Computed values

Formula; Space group; System; Functional; Remark; Result; observed
β-strontium disilicide; I4_1/amd, No. 141; -; DFT (r2SCAN); -; average volume per atom 22.8 Å³ per atom; volume = 22.63 Å³/atom (diffraction)
InFe2CuSe4; I-42m, No. 121; -; r2SCAN+U; without LO-TO splitting; ω_max(Γ) 225 cm⁻¹; -
MgHfB2O6; R-3, No. 148; temperature: 300; DFT (r2SCAN); -; "phonon thermal conductivity κph in the direction where it is highest, from the Boltzmann equation with r2SCAN at 300 K 9.97 W m⁻¹ K⁻¹; directionally averaged lattice thermal conductivity κl at 300 K for a monoisotopic composition (Peierls–Boltzmann equation, r2SCAN) 9.43 W m⁻¹ K⁻¹; r2SCAN BTE 4ph share of heat-carrying phonon scattering at T = 300 K 3.8 %; phonon mean free path at which the normalized cumulative κL reaches 0.5 (BTE with r2SCAN, T = 300 K) 40.6 nm; lattice thermal conductivity along the a axis at 300 K from the Boltzmann transport equation with r2SCAN 9.97 W m⁻¹ K⁻¹; b-axis lattice thermal conductivity at 300 K from the Boltzmann transport equation with r2SCAN 9.97 W m⁻¹ K⁻¹"; -
TiMgSc2B4N2; R-3m, No. 166; -; DFT (r2SCAN); -; K0 187 GPa; -
copper(I) sulfide (Cu2S); P4_32_12, No. 96; temperature: 300; Boltzmann equation in r2SCAN; -; "orientation-averaged phonon thermal conductivity at 300 K from r²SCAN Boltzmann transport calculations 1.11 W m⁻¹ K⁻¹; lattice thermal conductivity along the least conductive direction at 300 K (BTE, r2SCAN) 0.91 W m⁻¹ K⁻¹; κL anisotropy (max/min) at 300 K from the r²SCAN phonon BTE 1.33; mean relative phonon linewidth at 300 K (BTE, r2SCAN) 6.20 %; wave-like tunneling fraction of the lattice thermal conductivity at 300 K from the Boltzmann transport equation with r2SCAN 20.16 %"; Cu2S (phase not stated): thermal conductivity = 0.00418 W/(cm K), or 0.418 W/(m K) (293.2 K, electrical conductivity 370 S/cm)
W2SeS3; P6_3/mmc, No. 194; -; hybrid DFT (HSE06); -; computed direct band gap 2.00 eV; -
MoTa2Si6; C222, No. 21; -; DFT (r2SCAN); -; enthalpy of formation -0.43 eV per atom; -
BeSeO4; P3121; -; r2SCAN+rVV10; -; enthalpy of formation -1.47 eV per atom; BeSeO4 (phase not stated): formation enthalpy = -890.36 kJ/mol (298.15 K)
Zn2KSb2; I4/mmm, No. 139; spin-orbit: if heavy; the bands' velocities (r2SCAN, with PBEsol's spin-orbit correction); -; ħω_p (r2SCAN, incl. any SOC correction) 4.07 eV; -
BaLaY3Si3O13; P63; (10-11) surface; DFT (r2SCAN); -; E_surf 1.25 J/m^2; -
Be6NiCo; Fm-3m, No. 225; -; DFT (r2SCAN); -; K0 156 GPa; -
MoTi2Si; Ama2, No. 40; (1 1 3) face; DFT (r2SCAN); -; E_surf 2.17 J/m^2; -